{"compound": "sphalerite-type cadmium(II) telluride", "system": "(110) surface plane, thickness t = 4.6 Å", "experimental value": "ionisation energy = 5.8 eV ((110) face)", "method": "GGA-PBEsol", "ionisation energy [eV]": 5.36}
{"compound": "AlInGa2Zn2O8", "space_group": "Pm", "method": "mBJ", "electron effective mass [mₑ]": 0.35}
{"compound": "CoV2O6", "space_group": "C2/m", "system": "neutral F interstitial, 27-atom cell", "method": "GGA-PBE", "cell spin magnetic moment [Bohr magnetons]": 10, "maximum site-projected spin moment [Bohr magnetons]": 2.604}
{"compound": "hafnium titanate (HfTiO₄)", "space_group": "Pmn2₁, #31", "system": "(100) surface plane, thickness t = 5.9 Å", "method": "HSEsol", "computed E_g^dir [eV]": 5.740}
{"compound": "Bi₄SeS₃I₄", "space_group": "Pm, #6", "method": "GGA-PBEsol", "remark": "doubtful", "hole conductivity effective mass (directional harmonic mean) [mₑ]": 1.533}
{"compound": "tetragonal scheelite bismuth orthovanadate", "space_group": "I4₁/a, #88", "system": "(001) surface plane, thickness t = 5.8 Å", "method": "GGA-PBE", "ionisation energy [eV]": 7.29}
{"compound": "ScSbTe3", "space_group": "P2/m", "method": "DFT-LDA", "mean atomic volume [Å³/atom]": 29.6}
{"compound": "GeSi₃C₃Sn", "space_group": "P3m1, #156", "system": "substitutional In on the Ge site (InGe), substitution level 1/4", "method": "GGA-PBE", "density of states within about 0.4 eV of the Fermi energy [states/eV per atom]": 0.175}
{"compound": "InNiAg", "space_group": "I4mm, #107", "method": "PET-OMat-S (machine-learned potential)", "ΔE_f [eV per atom]": 0.04}
{"compound": "β-tin(IV) nitride", "space_group": "P6₃/m, #176", "system": "(0001) surface plane, thickness t = 5.2 Å", "method": "DFT-LDA", "remark": "doubtful: the cell's symmetry or starting geometry may have kept it from a lower structure", "electron affinity χ [eV]": 5.74}
{"compound": "In₃Se₂S", "space_group": "Cm, #8", "system": "isolated sheet, layer count 2", "method": "HSE06@PBE", "computed energy band gap [eV]": 1.82}
{"compound": "FeMnV₂", "space_group": "P4/mmm, #123", "system": "(110) surface plane, thickness t = 8.0 Å", "method": "GGA-PBEsol", "remark": "doubtful", "maximum site-projected spin moment [Bohr magnetons]": 0.454}
{"compound": "SnPbSSe", "space_group": "R3m, #160", "system": "substitutional Ga on the Sn site (GaSn), substitution level 1/7", "method": "GGA-PBE", "a-axis length [Å]": 4.253, "lattice constant c [Å]": 20.86, "average of the 6 shortest interatomic distances from the doping site [Å]": 3.011, "volume change per atom [%]": -2.730}
{"compound": "Mo4SeTe7", "space_group": "Pm", "method": "HSE06@PBE", "computed widest band gap in the vicinity of the Fermi level [eV]": 1.073, "computed HOMO-LUMO gap [eV]": 1.073}
{"compound": "Sn4CuAu3", "space_group": "P-3m1", "method": "r²SCAN", "density of states within about 0.4 eV of the Fermi energy [states/eV per atom]": 0.353}
{"compound": "MoNb₃S₄Se₄", "space_group": "Pm, #6", "system": "neutral vacant Se site (VSe) (site 1 of 4), supercell of 24 atoms", "method": "PBE+D3(BJ)", "remark": "doubtful", "density of states within about 0.4 eV of the Fermi energy [states/eV per atom]": 0.558}